Computed values

1. SiGe5N8 in Pm: r²SCAN V/N 12 Å^3/atom
2. Pb2Si3C4Ge in P3m1, +0.75% biaxial strain in the (0001) plane: rev-vdW-DF2 density of states within about 0.2 eV of the Fermi energy 0.159 states/eV per atom, total energy per atom referenced to zero strain 1.667 meV/atom, direction-averaged in-plane stress σ_ip (positive for tension) 2.417 GPa
3. ZrLiSiAs in P4/nmm: PBEsol V/N 16 Å^3/atom
4. NdPO4 in P6222: PBE0 maximum atom-resolved spin moment 2.830 μB
5. InScSe3, sheet: HSEsol computed direct band gap 2.833 eV
6. ZrMo2N3 in P6322, under biaxial strain of +1.2% in the (11-20) plane: PET-OMat-S (machine-learned potential) V/N 11 Å^3/atom
7. GeSi2O6 in C2: r2SCAN0 computed energy gap 7.9 eV
8. SnGeSeTe in R3m: PBE V/N 28 Å^3/atom
9. cubic ZnIn2S4 in Fd-3m: PBEsol density 4.741 g/cm^3, average nearest-neighbor distance ⟨d_NN⟩ 2.432 angstrom, a 10.59 angstrom, ⟨d_NN⟩ (In site, 6-fold coordination) 2.606 angstrom [lab value: density = 4.74 g/cm³ (spinel, prepared at 40 kbar and 670 K, quenched), a = 10.622 Å]
10. PdAgAuIn in P3m1, constrained to the PdAgCuIn lattice: optB86b-vdW density of states within about 0.2 eV of the Fermi energy 0.322 states/eV per atom, Fermi velocity averaged over the Fermi surface 8.920 10⁵ m/s
11. TiTaNbC3 in P-3m1, P-3m1 order with 33% unlike pairs: SevenNet-0 (machine-learned potential) second-order elastic constant C44 165.2 GPa, ν_VRH 0.296, speed of sound (longitudinal, polycrystalline) 7.096 km s⁻¹, aggregate shear-wave velocity V_S 3.817 km s⁻¹, elastic-constant Debye temperature T_D 571.0 K
12. WMo2ReSe8 in Pmm2: LDA formation energy per atom -0.5 eV/atom
13. Zn2SeTe in Pm, 56% unlike-species pairs, Pm ordering: PET-OMat-S (machine-learned potential) formation energy per atom -0.6 eV/atom
14. hcp Au in P63/mmc, +1.6% biaxial strain in the (11-20) plane, other dimensions held: PBE+D3 (remark: doubtful) density of states within about 0.2 eV of the Fermi energy 0.316 states/eV per atom, total energy per atom referenced to zero strain 7.432 meV/atom
15. AlSb: PBE ν_VRH 0.257, Vickers hardness predicted by an empirical model 4.341 GPa, speed of sound (longitudinal, polycrystalline) 4.638 km s⁻¹, aggregate shear-wave velocity V_S 2.654 km s⁻¹, elastic-constant Debye temperature T_D 281.7 K [lab value: Poisson's ratio = 0.268 (isotropic average of measured elastic constants), Knoop hardness = 4 GPa, longitudinal speed of sound = 4.85 km/s (298 K), transverse speed of sound = 2.84 km/s, Debye temperature = 292 K (zincblende, 300 K)]
16. SnHfS4, sheet: optB88-vdW electron affinity (EA) 6.3 eV
17. HfTa2NbC4 in Cm, -2.25% biaxial strain in the (001) plane: PBEsol V/N 11 Å^3/atom
18. ZrNb5N6 in R32: PBE computed energy gap 0.0 eV
19. InGa2As3 in Imm2, under biaxial strain of +1% in the (010) plane: r²SCAN softest optical mode frequency at q = 0 (negative if unstable) 64.02 cm-1
20. ZrHfSiO6 in P2: r2SCAN0 computed energy gap 7.2 eV
21. InGaSe2 in P-3m1: PET-OMAD-S+D3(BJ) (machine-learned potential) formation energy per atom -0.4 eV/atom
22. PtNi3Si4 in R3, under biaxial strain of -4.5% in the (0001) plane: PBE a 6.265 angstrom, lattice parameter c 8.537 angstrom, density 8.300 g/cm^3, average nearest-neighbor distance ⟨d_NN⟩ 2.383 angstrom, shortest bond length from Pt to its first coordination sphere 2.440 angstrom, d_max from Pt to its first coordination shell 2.908 angstrom
23. CsRbPtI6 in F-43m, (111) biaxial strain, ε_∥ = -2.4%, ε_⊥ = 0: PBEsol total energy per atom referenced to zero strain 4.870 meV/atom, direction-averaged in-plane stress σ_ip (positive for tension) -0.898 GPa
24. InGaNSb in R3m, under biaxial strain of +1% in the (0001) plane: PBE density of states within about 0.2 eV of the Fermi energy 0.191 states/eV per atom, direction-averaged in-plane stress σ_ip (positive for tension) 1.206 GPa